Li$_{2}$NiMnO$_{4}$ in P2/m, No. 10 by r2SCAN+U -> density 4.62 g/cm³, energy above competing phases 37 meV/atom
ordered CsMg$_{0.5}$Cd$_{0.5}$Cl$_{3}$ in P$\bar{3}$m1, No. 164 by r2SCAN+rVV10 -> volume 28.4 Å³ per atom
LiPtIn$_{2}$ in Fm$\bar{3}$m, No. 225 by r2SCAN+rVV10 -> volume 17.3 Å³ per atom
Rb$_{2}$NaY(BO$_{3}$)$_{2}$ in P$\bar{3}$m1, No. 164 by DFT-HSE06 -> static dielectric constant 8.5
KScSe2 in R-3m by evGW0 from r2SCAN -> least direct gap by evGW0 4.17 eV
ZnAl$_{2}$ in Pnma, No. 62, compare: mixture by DFT (LDA) -> volume in LDA 15.17 Å³ per atom, formation energy in LDA 0.028 eV per atom
Tm$_{2}$Zn$_{17}$ in R$\bar{3}$m, No. 166 by PBEsol, quasi-harmonic to first order -> mean linear thermal expansion at 300 K by PBEsol 18.9 10⁻⁶/K, mean Grüneisen parameter at 300 K by PBEsol 2.05, thermal pressure coefficient at 300 K by PBEsol 5.44 MPa/K
Li$_{3}$Ir$_{2}$Sn$_{3}$ in R3m, No. 160 by r2SCAN with spin-orbit coupling -> mean spin splitting at the Fermi level in r2SCAN 95 meV
La4RuS3 in Pm-3m by DFT-r2SCAN -> formation energy -1.84 eV per atom
Ta3WBC3 in Cmcm by r2SCAN+rVV10 -> net magnetic moment 0.00 μB per atom
Cs$_{2}$LiAlH$_{6}$ in Fm$\bar{3}$m, No. 225 by r2SCAN+rVV10 -> density 3.44 g/cm³, cohesive energy 2.43 eV/atom
rutile-type SiO$_{2}$ by DFT-r2SCAN -> formation energy -2.88 eV per atom [experiment: formation enthalpy = -874.4 kJ/mol (stishovite, 298 K)]
2H ε-GaSe by r2SCAN+rVV10, averaged at 300 K -> mean hole mass 0.37 mₑ [experiment: hole mass = 1.1 m_e (epsilon (AB stacking), in the basal plane, 85 K, ARPES)]
Ca$_{2}$Rh$_{3}$Bi in R$\bar{3}$m, No. 166 by DFT-r2SCAN -> formation energy -0.50 eV per atom
CuGaI$_{4}$ in I$\bar{4}$, No. 82 by DFT-HSE06 -> calculated least direct gap 2.91 eV
ThOS in R$\bar{3}$m, No. 166 by DFT-r2SCAN -> volume 22.5 Å³ per atom [experiment: ThOS (P4/nmm): volume = 17.62 Å³/atom (100 K, diffraction)]
Ir2GaGe in P21/m by DFT-PBEsol -> volume 14.8 Å³ per atom
LiSrP in P6$_{3}$/mmc, No. 194 by DFT-r2SCAN -> highest vibration at Γ, without the longitudinal shift 409 cm⁻¹, lowest optical vibration 93 cm⁻¹, root-mean-square frequency of the vibrations 240 cm⁻¹
MgAuGe in F-43m by DFT-r2SCAN -> density 8.22 g/cm³, energy above competing phases 50 meV/atom, cohesive energy 3.36 eV/atom, states at Fermi level 0.34 per eV per atom
La$_{2}$RhO$_{2}$ in I4/mmm, No. 139 by DFT-r2SCAN -> calculated band gap 0.00 eV
kyawthuite (BiSbO$_{4}$) by DFT-r2SCAN -> static dielectric constant 19.8 [experiment: static permittivity = 19.3 (powder, microwave dielectric measurement)]
K$_{2}$TiOF$_{4}$ in P4mm, No. 99 by r2SCAN+rVV10 -> volume 16.3 Å³ per atom
CaGa2P2 in P63/mmc by DFT-r2SCAN -> volume 20.9 Å³ per atom
Ba$_{2}$BiNbO$_{6}$ in R$\bar{3}$, No. 148 by r2SCAN+rVV10 -> volume 15.6 Å³ per atom
ordered Ga$_{2}$Ge$_{0.5}$Si$_{0.5}$S$_{2}$ in P3m1, No. 156 by DFT-HSE06 -> calculated band gap 1.36 eV
Th3Be2Si3H in P-62m by DFT-r2SCAN -> phonon-limited resistivity at 300 K along the best direction in r2SCAN 57.99 μΩ cm, ratio of the highest to the lowest resistivity by direction in r2SCAN 1.43, phonon-limited resistivity at 77 K by Ziman's formula in r2SCAN 7.18 μΩ cm, rise of the phonon-limited resistivity with temperature at 300 K 0.40 % per K, Drude lifetime of the electrons at 300 K in r2SCAN 12.4 fs, plasma energy in r2SCAN 2.47 eV
Li$_{3}$Sr$_{2}$Cl$_{7}$ in C2/m, No. 12 by DFT-PBEsol -> volume 21.1 Å³ per atom
LiCuGa$_{2}$Te$_{4}$ in I$\bar{4}$, No. 82 by DD-r2SCANH with spin-orbit coupling -> calculated band gap 1.67 eV
Rb$_{4}$Hg$_{3}$Sn$_{3}$F$_{18}$ in C2/m, No. 12 by r2SCAN+rVV10 -> volume 17.1 Å³ per atom
LiGe$_{2}$N$_{3}$ in Cmc2$_{1}$, No. 36 by r2SCAN, of the electrons alone -> refractive index 2.195, birefringence 0.062
HfTe$_{4}$ in P4/nmm, No. 129 by r2SCAN, from the optical spectrum -> plasma energy of the free electrons 5.65 eV
Ba$_{2}$TiSnO$_{6}$ in Amm2, No. 38, wavelength: 800 by at 800 nm, r2SCAN carried to HSE06's gap by Miller's rule -> largest phase-matched effective d at 800 nm 0.00 pm/V, phase-matched d²/n³ at 800 nm 0.00 pm²/V², powder-averaged d at 800 nm 4.69 pm/V, largest d for like polarisations at 800 nm 7.15 pm/V